Formula, Symmetry, Method, Volume [Å³/atom], measured
LuRu3B2, P6/mmm, HSE, 12.7, volume 12.88 Å³/atom (diffraction)